Bi7ZrSb24Se48 (Cm) / r²SCAN+rVV10 / density ρ 6.10 g/cm³ / energy relative to the most stable decomposition products 35 meV/atom / cohesive energy 3.09 eV/atom / Fermi-level density of states 0.09 per eV per atom
Ag2MgGeO4 (I-4) / HSE06 with spin-orbit coupling where it matters, over all directions / electron effective mass m* 0.34 mₑ
Ta2V2C3 (C2/m), interstitial B / r2SCAN meta-GGA / E_bind (single B interstitial) -0.61 eV / effective volume of one added boron atom 4.8 Å3 / total magnetic moment of the cell with one extra B atom relative to the pristine cell 0.00 μ_B
LuTiO3Br (C2/m) / DD-r²SCANH with spin-orbit coupling / theoretical band-gap energy 4.76 eV
Tl2SrO4 (Pnma) / r2SCAN meta-GGA / density ρ 9.14 g/cm³ / energy relative to the most stable decomposition products -32 meV/atom / cohesive energy 3.94 eV/atom
Mn2Fe3Ge (P63/mmc) / r2SCAN meta-GGA / V/N 13.2 Å3/atom
Nb5Si3B (P63/mcm), (10-10) surface plane / r2SCAN meta-GGA / surface energy σ 2.33 J/m^2
BiZrO4 (P-1), (01-1) surface plane / HSE06, as a correction to r²SCAN+rVV10 (remark: about 0.4 eV less on a face of like energy) / IP (HSE06, most stable facet) 6.65 eV / E_vac − E_C (HSE06) 4.55 eV
dysprosium orthoniobate (C2/c) / HSE06 hybrid DFT (remark: 4f levels left out) / theoretical E_g^dir 5.37 eV [experimental value: band gap = 4.93 eV (monoclinic fergusonite, powder, UV-vis diffuse reflectance)]
beta-InSe (P63/mmc), interstitial Ni / the study of a defect (r²SCAN+rVV10, against HSE06's band edges) / defect formation energy at mid-gap under the most favorable growth conditions 1.14 eV / energy to form the interstitial from its elemental reservoir at a mid-gap Fermi level 1.14 eV
Sc4In2O9 (P-3c1) / HSE06 hybrid DFT / V/N 12.0 Å3/atom
UVC2 (Pnma), (110) surface plane / r2SCAN meta-GGA / electron work function 3.38 eV
Zr4Re2N (Fd-3m), (111) surface plane / r2SCAN meta-GGA / surface energy σ 2.25 J/m^2
caesium aluminate (Fd-3m) / r²SCAN+rVV10 / electron density-of-states effective mass 0.35 mₑ / hole density-of-states effective mass 10.14 mₑ / minimum energy separation to the next conduction band for states near the CBM 0.98 eV / minimum directional electron effective mass 0.36 mₑ / m*_e along the heaviest axis 0.36 mₑ / energy of the lowest opposite-spin conduction state above the conduction band minimum 0.00 eV
CaPb15Se16 (Im-3m) / r²SCAN+rVV10 / formation energy from the elements -0.77 eV/atom
Ta2Cu (I4/mcm) / r2SCAN meta-GGA / density ρ 14.86 g/cm³ / cohesive energy 6.57 eV/atom / Fermi-level density of states 0.614 per eV per atom